PtC4O2N2H10Cl2 (P-1): theory against experiment

Volume. Calculations give 10.34 Å³/atom with r²SCAN+rVV10. In the lab it is 10.93 Å³/atom (100 K, diffraction).